PBEsol predicts that IrCo3GeSi3 in R3 (pressurized to 2.5 GPa) has an a of 6.355 Å, a lattice parameter c of 7.893 Å, a density of 9.491 g/cm^3, a mean NN distance of 2.340 Å, a minimum first-shell distance around Co of 2.328 Å and a longest Co bond length in the first coordination shell of 2.809 Å.
PBE gives Y4Sc2InGaN8 in Cm a calculated minimum vertical band gap of 0.892 eV.
PBE gives ZrV2N3 in I4/mmm a density of 6.425 g/cm^3, a mean NN distance of 2.025 Å, an a of 3.057 Å, a lattice parameter c of 13.00 Å and a ⟨d⟩ from the V site to its 6 NNs of 2.160 Å.
PET-OMAD-S (machine-learned potential) gives Si6C5Ge in P3m1 (remark: doubtful: it includes the strain energy of another functional's geometry) a formation enthalpy of -0.07 eV/atom.
PBE predicts that Ta2MoCo9 in R3m (+1.6% biaxial strain in the (0001) plane, other dimensions held) has a calculated band-gap energy of 0.00 eV.
LDA gives AlBP2 in R3m a volume of 15.6 A^3/atom.
rigid-ion Morse (force field) gives Mg3Zn2O5 in R-3m ([0001] axis strained uniaxially by -1.5%) an elastic strain energy of 1.826 meV atom⁻¹ and a uniaxial stress (tension positive) of -4.138 GPa.
PBE predicts that HfReS2Se2 in P-6m2 ((0001) biaxial strain, ε_∥ = +3.6%, ε_⊥ = 0) has a density of states N(E) averaged over approximately E_F ± 0.2 eV of 0.348 states/eV per atom.
r²SCAN+rVV10 gives SnGeO2 in P4mm an a of 3.672 Å, a lattice parameter c of 4.554 Å, a density of 6.040 g/cm^3 and a mean NN distance of 2.107 Å.
PBEsol gives CuZn2AlS4 in I-42m a density of 3.879 g/cm^3, a mean NN distance of 2.285 Å, an a of 5.313 Å, a lattice parameter c of 10.60 Å and a ⟨d⟩ from the Al site to its 4 NNs of 2.270 Å.
r²SCAN+D3(BJ) predicts that In3GaTe2S2 in P3m1 ((0001) biaxial strain, ε_∥ = +1.5%, ε_⊥ = 0) has a conduction-band effective mass of 0.14 m_e.
PBEsol gives AgGaSTe in Aem2 a formation enthalpy of -0.31 eV/atom.
rev-vdW-DF2 gives Sn4SSe7 in Pm a formation enthalpy of -0.32 eV/atom.
PBE predicts that CdHgSSe in R3m has a volume of 28.3 A^3/atom.
Experiment gives unstrained SiO2 (phase not stated) a density of 2.65 g/cm³ (crystalline). PBEsol predicts that SiO2 in C2/c (-1.6% uniaxial strain along [001]) has an a of 8.939 Å, a b-axis length of 4.913 Å, a lattice parameter c of 8.741 Å, a density of 2.247 g/cm^3, a mean NN distance of 1.615 Å and a minimum first-shell distance around Si of 1.609 Å.
LDA gives CuNi2AgAl4 in P4/mmm a formation enthalpy of -0.40 eV/atom.
r²SCAN predicts that HfZrCN in P3m1 has an a of 3.205 Å, a lattice parameter c of 5.529 Å, a density of 9.982 g/cm^3, a mean NN distance of 2.296 Å, a minimum first-shell distance around C of 2.289 Å and a longest C bond length in the first coordination shell of 2.302 Å.
PBE gives Na2LiGa3S3Se3 in P31c a formation enthalpy of -0.76 eV/atom.
r²SCAN gives ZrSi2O6 in C222 a conduction-band effective mass of 0.60 m_e.
PBE gives K2PtI6 in Fm-3m a formation enthalpy of -0.88 eV/atom.
rev-vdW-DF2 predicts that GeTe3O in Cm has a Ge-site bond distance averaged over the first neighbor shell of 2.754 Å.
SevenNet-l3i5 (machine-learned potential) gives CuInO3 in R3m (-2.4% uniaxial strain along [0001]) a volume of 11.6 A^3/atom.
PBEsol gives Al4AsSb3 in Cm (remark: doubtful) a conduction-band effective mass of 0.11 m_e.
AM05 gives HfZrCrN3 in I4mm a magnetic moment of 0.44 Bohr magnetons per atom.
AM05 gives BaSrHf2O6 in P4/mmm a calculated minimum vertical band gap of 3.848 eV.
MACE-MPA-0 (machine-learned potential) gives Co3Ag2Cu in P3m1 (remark: without LO-TO splitting) a top zone-centre optical mode of 225 cm^-1.
vdW-DF-C09 predicts that a nanosheet of In2SbBr (remark: doubtful) has an E_vac − E_VBM of 4.13 eV.
When S (Fddd) is measured, the volume is 25.78 Å³/atom (diffraction). PBE gives S in P3121 (remark: doubtful) a volume of 34.4 A^3/atom.
MACE-MPA-0 (machine-learned potential) predicts that YLuSi2O7 in C2 has a volume of 13.1 A^3/atom.
HSE06 predicts that SiSe2 in I-42d has a calculated minimum vertical band gap of 3.113 eV.
MS2 gives MoSeTe in P63mc (pressurized to 2 GPa) a calculated band-gap energy of 0.61 eV.
PET-OMAD-S (machine-learned potential) predicts that GaAl5N6 in Pm has a volume of 10.6 A^3/atom.